Crystal	Symmetry	Case	Method	Remark	Result	measured
alpha-gallium oxide	R-3c	(0001) surface, 4.5 Å film	PET-OMAD-S (machine-learned potential)	-	specific surface energy 1.17 J/m^2	-
B3 aluminum phosphide	-	S_P, 1 in 27	DFT (PBE)	-	a-axis length 5.505 Å; average distance from the dopant site to its 4 nearest neighbors 2.458 Å; relative change in volume per atom -0.370 %	-
β-gallium telluride	-	2D sheet, 2 layers	r2SCAN+D3(BJ)	-	computed lowest direct bandgap 1.770 eV	GaTe (P63/mmc): smallest direct gap = 1.45 eV (film, optical transmission)
CdHgSTe	R3m	(11-20) surface, 8.7 Å film	DFT-LDA	-	computed lowest direct bandgap 1.111 eV	-
orthorhombic nickel germanide	Pnma	(001) surface, 5.7 Å film	r2SCAN meta-GGA	-	computed VBM–CBM gap 0.00 eV	-
In3PAsSb	P3m1	Vac_Sb^0, 24-atom cell	PBE+D3(BJ)	-	computed energy of the lowest unoccupied state relative to the highest occupied state 0.000 eV	-
δ-Pd2Al3	-	Cd_Al (6-fold site), 1 in 18	PET-OMAD-S (machine-learned potential)	-	substitutional energy 1.20 eV	-
Si2GeN4	P2_1/m	Se_N (site 3 of 4), 1 in 16	DFT (PBE)	-	a-axis length 7.703 Å; b-axis lattice constant 2.981 Å; lattice constant c 8.041 Å; average distance from the dopant site to its 3 nearest neighbors 2.421 Å; relative change in volume per atom 2.137 %	-
quartz (silica)	P3_221	(0001) surface, 10.9 Å film	DFT-LDA	-	computed VBM–CBM gap 3.93 eV	bulk SiO2 (quartz, P3121): band gap = 9.0 eV (approximate)
TaS4	P4/mcc	-	DFT (PBEsol)	-	formation enthalpy -0.65 eV/atom	-
PtPd2NiSi2	P-4m2	Al substituting for Pt, 1 in 4	PET-OMat-S (machine-learned potential)	-	substitutional energy 1.36 eV	-
zirconium disulfide	-	As_S in a sheet, under +1% of biaxial strain in its plane, 7.14% As	DFT (PBE)	-	z_max − z_min of the atomic positions 3.106 Å; average distance from the dopant site to its 3 nearest neighbors 2.720 Å; per-atom area change ΔA/A0 0.000 %	-
ordered Hf0.5Ti0.5O2	Cm	-	HSEsol	-	computed maximum gap around the Fermi energy 4.610 eV; computed energy of the lowest unoccupied state relative to the highest occupied state 4.610 eV	Hf0.5Ti0.5O2 (orthorhombic, Pbcn): optical gap = 3.42 eV (film, annealed, indirect allowed transition, XPS Hf:Ti 0.38:0.62, optical absorption)
L12 LaPd3	Pm-3m	(111) surface, 7.2 Å film	DFT (PBEsol)	-	DOS near EF (about ±0.2 eV) 0.441 states/eV per atom	-
MgSc2Ga2	P4/mbm	(100) surface, 3.6 Å film	MACE-MPA-0 (machine-learned potential)	-	specific surface energy 1.32 J/m^2	-
MnBi2Se2Te2	R-3m	sheet, 1 layer	PBE+D3(BJ)	-	conduction band minimum below the vacuum level 3.84 eV	-
PbSnS2	P2_1/m	2D sheet, 2 layers	HSE06 hybrid DFT	-	computed lowest direct bandgap 1.911 eV	-
LiAl5O8	Pmna	neutral O vacancy (site 2 of 3), 28-atom cell, from the pure elements	r2SCAN meta-GGA	doubtful: it includes the strain energy of another functional's geometry	E_f 7.24 eV	-
PbBrI	R3m	2D sheet, 1 layer	r2SCAN meta-GGA	doubtful	conduction band minimum below the vacuum level 3.92 eV	-
ordered VCl1.5Br1.5	-	S_Cl in a sheet, 16.7% S	SCAN	doubtful: the cells may differ in a second way, such as a distortion that only some of them made, so their differences needn't come from the stated change	conduction band minimum below the vacuum level 6.21 eV	-
ordered Hf0.75Zr0.25S2	P2/m	2D sheet, 1 layer	PET-OMat-S+D3(BJ) (machine-learned potential)	-	cleavage energy 0.41 J/m^2	-
β-RuP4	P-1	neutral Ru vacancy (site 1 of 2), 30-atom cell, P-rich	MACE-MPA-0 (machine-learned potential)	-	E_f 1.25 eV	-
InGaAlP3	Cm	-	DFT (PBE)	-	compression modulus 72 GPa	-
Na2MgCl4	Pbam	(100) surface, 13.7 Å film	DFT (PBEsol)	-	specific surface energy 0.34 J/m^2	-
Li16Nb2N8O	R-3	neutral Li vacancy (next to 5 Li, 3 N and 1 O), 27-atom cell, from the pure elements	DFT (PBE)	-	E_f 2.40 eV	-
HfMoN2	P-6m2	(11-20) surface, 7.4 Å film	DFT (PBEsol)	-	specific surface energy 1.76 J/m^2	-
WMoS2Se2	P-6m2	Fe_Mo, 11.1% Fe	r2SCAN+D3(BJ)	-	a-axis length 3.239 Å; lattice constant c 12.62 Å; average distance from the dopant site to its 6 nearest neighbors 2.321 Å; relative change in volume per atom -0.197 %	-
Mg3ZnSe4	R-3m	(11-20) surface, 7.6 Å film	DFT (PBEsol)	-	mean nearest-neighbor separation 2.513 Å; slab thickness between the outermost nuclei 6.434 Å; minimum distance between any two atoms 2.386 Å	-
LiAuO	Cmme	Vac_Au^0, 24-atom cell	DFT (PBEsol)	-	average outward movement of the atoms coordinating the defect site -0.170 Å; maximum change in position of a host atom 0.856 Å	-
Li2BiAsO6	R3	-	MACE-MPA-0 (machine-learned potential)	-	cell volume per atom 11.4 A^3/atom	-
Th2Ag	-	(101)-cut slab, about 9 Å thick, with Hg for the outermost Ag	r2SCAN meta-GGA	-	DOS near EF (about ±0.2 eV) 1.285 states/eV per atom	-
AgCu2Cl3	I-4m2	(100) surface, 7.5 Å film	PET-OMAD-S (machine-learned potential)	-	specific surface energy 0.03 J/m^2	-